Q: What does r²SCAN+rVV10 give for NaMg₂GaTe₄ (sodium magnesium gallium telluride) (Pnma)?
A: The mean atomic volume is 33.4 Å³/atom.

Q: What does r²SCAN+U give for CaNiO₃ (calcium nickel oxide) (Pnma)?
A: The mean atomic volume is 10.3 Å³/atom.

Task: estimate the HSE result for K₃TaNb₂O₉ (potassium tantalum niobium oxide) (Cmm2).
Answer: mean atomic volume 12.8 Å³/atom

Task: estimate the r²SCANh result for IrZn₁₆Ge₈Si₈As₃₁ (P1).
Answer: mean atomic volume 21.8 Å³/atom

Q: What does r²SCAN give for LiMgZnBeScSe₅ (Pc)?
A: The mean atomic volume is 20.5 Å³/atom.

Q: What does r²SCAN+U give for NiV₂O₆ (nickel vanadium oxide) (C2/m)?
A: The mean atomic volume is 12.8 Å³/atom.
As measured, NiV2O6 (P-1) has a volume of 10.88 Å³/atom (diffraction).

Q: What does r²SCAN give for Mn₅Co₂Rh₂Au₄Si (Cmmm)?
A: The mean atomic volume is 14.4 Å³/atom.

Q: What does r²SCAN+rVV10 give for Hg3ZnF4 (P21/c)?
A: The mean atomic volume is 16.0 Å³/atom.

Task: estimate the r²SCAN result for Au₂GaGe₃As (Pmma).
Answer: mean atomic volume 21.6 Å³/atom

Task: estimate the r²SCANh result for In₁₂Ga₁₁Si₂P₂₃ (P3m1).
Answer: mean atomic volume 22.9 Å³/atom

Q: What does r²SCAN+rVV10 give for DyMoO₄Br (P1̄)?
A: The mean atomic volume is 17.1 Å³/atom.

Task: estimate the PBE0 result for Ca₁₆CeSi₇O₃₂ (Pm).
Answer: mean atomic volume 14.1 Å³/atom

Q: What does r²SCAN give for α-ZrSi?
A: The mean atomic volume is 17.7 Å³/atom.
Measurements on it find a volume of 17.41 Å³/atom (diffraction).

Q: What does r²SCAN+rVV10 give for YCI (C2/m)?
A: The mean atomic volume is 24.6 Å³/atom.
Experiment gives it a volume of 24.03 Å³/atom (diffraction).

Task: estimate the HSE result for spinel Fe₂GeO₄.
Answer: mean atomic volume 10.7 Å³/atom
When Fe2GeO4 (Fd-3m) is measured, the volume is 10.63 Å³/atom (diffraction).

Task: estimate the r²SCAN result for K₃Zn₃As₂P (Cmcm).
Answer: mean atomic volume 25.5 Å³/atom

Task: estimate the HSE result for BiAlO₃ (bismuth aluminum oxide) (Pnma).
Answer: mean atomic volume 10.8 Å³/atom

Q: What does GGA-PBEsol give for Pd (P6̄2m)?
A: The mean atomic volume is 14.9 Å³/atom.
In the lab, Pd (Fm-3m) shows a volume of 14.71 Å³/atom (diffraction).

Q: What does r²SCAN give for Y₂Ta₃Ge₄ (yttrium tantalum germanide) (P4₁2₁2)?
A: The mean atomic volume is 18.6 Å³/atom.

Q: What does r²SCAN+U give for HfMo₂O₆ (hafnium molybdenum oxide) (P2₁/c)?
A: The mean atomic volume is 12.0 Å³/atom.

Q: What does r²SCAN give for Ca₆HgI₁₂ (calcium mercury iodide) (R3̄)?
A: The mean atomic volume is 43.7 Å³/atom.

Q: What does HSE give for Cu₁₂CdZn₅Ge₅PoSe₂₄ (C2)?
A: The mean atomic volume is 22.8 Å³/atom.

Task: estimate the GGA-PBEsol result for CsRh₄Ge₃ (cesium rhodium germanide) (P4/mmm).
Answer: mean atomic volume 20.7 Å³/atom

Task: estimate the r²SCAN result for La₉C₄₈O₈ (P3̄m1).
Answer: mean atomic volume 12.3 Å³/atom